Calculations on SrLi2SiTe4 in I-42m, tetragonal (+0.8% isotropic strain within the (001) plane) with GGA-PBEsol yield a volume of 29 Å³/atom.
Calculations on NaGaSe2 in I-42d, tetragonal with r2SCAN-L yield a volume of 26 Å³/atom.
With rev-vdW-DF2, we obtain for ScHfZnCd in P4mm, tetragonal a volume of 19 Å³/atom.
Calculations on Mg2CdZnO4 in P-4m2 with SevenNet-0 (machine-learned potential) yield a volume of 13 Å³/atom.
Calculations on NbCu4 in I4/m, tetragonal with HSE yield a volume of 13 Å³/atom.
With MS-PBEl, we obtain for VW2N3 in R32, rhombohedral a volume of 10 Å³/atom.
Calculations on MoIr in P4/mmm, tetragonal with PET-OMat-S (machine-learned potential) yield a volume of 15 Å³/atom. Measurements on MoIr (Pmma) find a volume of 14.64 Å³/atom (diffraction).
Calculations on CuSi2P3 in Imm2, orthorhombic (-2% isotropic strain within the (100) plane) with PET-OMAD-S (machine-learned potential) yield a volume of 17 Å³/atom.
With LDA, we obtain for tetragonal PbTiO3 in P4mm, tetragonal (+2% isotropic strain within the (100) plane) a volume of 12 Å³/atom. In the lab, unstrained PbTiO3 (P4mm) shows a volume of 12.68 Å³/atom (298 K, diffraction).
With r²SCAN, we obtain for YNiAl in P-62m, hexagonal a volume of 18 Å³/atom.
Calculations on Ca3Ag2Zn2P4 in P-3m1, trigonal with r²SCAN yield a volume of 20 Å³/atom.
Calculations on Ca2SiGeO6 in Fm-3m, cubic with MACE-MPA-0 (machine-learned potential) yield a volume of 10 Å³/atom.
Calculations on Ra2YSbO6 in Fm-3m with GGA-PBEsol yield a volume of 15 Å³/atom.
Calculations on Mg2Cd3HgSe6 in P3m1, trigonal with LDA yield a volume of 27 Å³/atom.
Calculations on BaIrRh in Imma, orthorhombic with MS-B86bl yield a volume of 20 Å³/atom.
With r²SCAN, we obtain for SrRhGa in P4/nmm, tetragonal (+0.75% isotropic strain within the (001) plane) a volume of 24 Å³/atom.
With GGA-PBEsol, we obtain for zinc-blende CdS in F-43m (-0.5% uniaxial strain along [001]) a volume of 25 Å³/atom. When unstrained CdS (F-43m) is measured, the volume is 24.81 Å³/atom (diffraction).
Calculations on Mg2PN3 in Cmc2_1, orthorhombic (ε_[001] = -1%, uniaxial) with BLYP yield a volume of 11 Å³/atom. Experimentally, unstrained Mg2PN3 (Cmc21) has a volume of 10.87 Å³/atom (diffraction).
Calculations on BaCu2InS4 in I222, orthorhombic with GGA-PBEsol yield a volume of 21 Å³/atom.
Calculations on LaIrH6 in R-3m, rhombohedral (+2.4% isotropic strain within the (11-20) plane) with r²SCAN yield a volume of 10 Å³/atom.
Calculations on TiNiAl2 in P4/mmm, tetragonal with mBEEF yield a volume of 14 Å³/atom.
With vdW-DF2, we obtain for Cu2PtNiAl2 in P4mm, tetragonal a volume of 14 Å³/atom.
With GGA-PBEsol, we obtain for Au2ZnSiS4 in Pmn2_1, orthorhombic (-1.2% isotropic strain within the (001) plane) a volume of 20 Å³/atom.
Calculations on CsLuSe2 in P63/mmc with r²SCAN yield a volume of 31 Å³/atom.